DFT results

compound	symmetry	theory	remark	atomic volume [A^3/atom]	measured
zircon-type holmium vanadate	-	PBE+D3	-	13.2	volume = 12.98 Å³/atom (diffraction)
Th7Rh3	P63mc	r2SCAN0	-	27.3	volume = 27.40 Å³/atom (diffraction)
hexagonal dinickel phosphide	-	HSE06+D3	-	10.3	volume = 11.17 Å³/atom (diffraction)
cubic rubidium tetrahydroborate	F4̄3m	PBE0	-	14.2	-
La₅Ge₃	P6₃/mcm	B3LYP	-	32.0	-
monoclinic magnesium tungsten oxide	-	LDA	-	10.6	volume = 11.00 Å³/atom (diffraction)
zircon erbium vanadate	-	r2SCAN+D4	-	12.9	volume = 13.17 Å³/atom (diffraction)
BaCrO₄ (barium chromate(VI))	Pnma	MS2	-	15.4	volume = 15.38 Å³/atom (diffraction)
molybdite (molybdic oxide)	-	optB86b-vdW	-	12.8	volume = 12.68 Å³/atom (293 K, diffraction)
Ba2BiInS5	Cmc21	HSE06	-	27.6	volume = 27.36 Å³/atom (293 K, diffraction)
AlB2-type magnesium diboride	-	PBE+D3	-	9.3	volume = 9.68 Å³/atom (diffraction)
(NH₄)₆Sb₄(SO₄)₃F₁₂	P3	r2SCANh	-	10.2	-
A15 Cr₃Ga	-	SCAN	-	14.0	volume = 12.58 Å³/atom (diffraction)
B20 PtAl	-	revTPSS	-	14.4	-
NaB₁₅	Imma	PBE0	-	7.8	volume = 7.92 Å³/atom (diffraction)
Na₂In₂GeSe₆	Cc	AM05	-	29.7	volume = 28.33 Å³/atom (293 K, diffraction)
Zr₅Ge₃	P6₃/mcm	r2SCAN+rVV10	-	19.7	-
CsDyZnTe₃	Cmcm	PBE	-	37.6	volume = 35.46 Å³/atom (153 K, diffraction)
TiCoSn	F4̄3m	rVV10	-	17.9	volume = 18.08 Å³/atom (diffraction)
Rh₂VSn	I4/mmm	rev-vdW-DF2	-	15.1	volume = 15.04 Å³/atom (diffraction)
BaZnF₄ (barium zinc fluoride)	Cmc2₁	PBE	-	15.7	volume = 14.81 Å³/atom (100 K, diffraction)
trigonal antimony(III) iodide	-	RPBE	it relaxed far from the starting structure	77.2	volume = 42.20 Å³/atom (diffraction)
GdAgGe	P6̄2m	LDA	-	19.7	volume = 20.92 Å³/atom (diffraction)
rock-salt magnesium sulphide	Fm3̄m	r2SCAN-L	-	17.3	volume = 17.61 Å³/atom (diffraction)